C28H24N2O4S4 in P-1, at 1 GPa | HSE06+D3(BJ) | effective mass of electrons: 1.77 m_0
nickel monoaluminide in P213, No. 198 | r2SCAN | mass density: 5.941 g/cm3 | average nearest-neighbor distance ⟨dNN⟩: 2.389 Å | lattice parameter a: 4.575 Å | minimum distance from Ni to any other atom: 2.389 Å [expt.: NiAl (B2, Pm-3m): density 5.9 g/cm³]
Al6AsP5 in Cm, No. 8 | PBEsol | formation energy: -0.55 eV atom⁻¹
SnZrSe2Te2 in P-3m1, No. 164, under biaxial strain of -1.5% in the (0001) plane | r2SCAN+rVV10 | DOS within ~0.2 eV of EF: 0.270 states/eV per atom
ordered Cd0.2Zn0.8Se0.6Te0.4 in Cm, No. 8, under biaxial strain of +0.8% in the (001) plane | r2SCAN | mean atomic volume: 26.3 Å^3/atom
ordered RuMoSi1.5Ge0.5 in P4mm, No. 99 | PBEsol | formation energy: -0.36 eV atom⁻¹
CoNi2Hg in P4/mmm, on the lattice of CoNi2Zn | PET-OMat-S (machine-learned potential) | G_VRH: 98.92 GPa | E_VRH: 268.3 GPa | second-order elastic constant C11: 534.9 GPa | second-order elastic constant C12: 205.6 GPa | second-order elastic constant C13: 261.4 GPa | second-order elastic constant C33: 333.4 GPa
ZnTlGaSe2Te2 in C2 | HSE06 (remark: doubtful: it includes the strain energy of another functional's geometry) | formation energy: -0.47 eV atom⁻¹
Nb2V2TaSi10 in I4/mmm, No. 139 | r2SCAN | formation energy: -0.38 eV atom⁻¹
C32H30O8S2 in P-1, No. 2, at 2 gigapascals | rev-vdW-DF2 (remark: doubtful) | effective mass of electrons: 3.73 m_0
MoNi4 in I4/m | r2SCAN | DOS within ~0.2 eV of EF: 0.978 states/eV per atom
Co3Re in P63/mmc, No. 194, in the ReIr3 lattice | LDA+SOC (remark: doubtful) | DOS within ~0.2 eV of EF: 1.314 states/eV per atom
Zn2CuBa in R-3m, No. 166 | PBEsol | formation energy: -0.13 eV atom⁻¹
tritin tetroxide in P21/c, No. 14, uniaxial strain ε = +0.75% along [001] | r2SCAN+rVV10 | harmonic average of the effective mass of holes over crystal directions: 2.254 m_0 | strain energy: 0.219 meV atom⁻¹ | uniaxial stress (tension positive): 0.663 GPa
Ni3Ir4V in I4/mmm, No. 139 | LDA | DOS within ~0.2 eV of EF: 1.172 states/eV per atom
Ba3TaS6 in C2/m | r2SCAN | mass density: 4.503 g/cm3 | average nearest-neighbor distance ⟨dNN⟩: 2.637 Å | lattice parameter a: 12.27 Å | b: 7.196 Å | cell parameter along the c axis: 7.684 Å | ∠(a, c) of the conventional cell: 121.4 deg
Al3Co3NbTi in Pmm2, No. 25 | r2SCAN (remark: doubtful) | formation energy: -0.25 eV atom⁻¹
LaNiO3 in R-3c, +3% biaxial strain in the (0001) plane, other dimensions held | HSE06 | computed VBM–CBM gap: 0.00 eV [expt.: unstrained LaNiO3 (R-3c): band gap 0 eV (a metal, no gap)]
C5H4F2OS2 in C2/c, No. 15 | DD-r2SCANH+SOC | computed VBM–CBM gap: 6.35 eV
C2H4O2SSe in Pc, No. 7, at 3 gigapascals | HSE06+D3(BJ) | effective mass of electrons: 0.86 m_0
VCu2CaS4 in I-42m, No. 121, at 3 gigapascals | r2SCAN | computed VBM–CBM gap: 0.00 eV
AuRuF6 in R-3m, No. 166 | PBEsol | softest optical mode frequency at q = 0 (negative if unstable): -46.49 cm⁻¹
Ga2BaB2Se7 in R32, No. 155 | TM (remark: doubtful) | harmonic average of the effective mass of holes over crystal directions: 3.163 m_0
ordered Cs1.5K1.5Sb in R-3m, No. 166 | SG4 | mean atomic volume: 56.3 Å^3/atom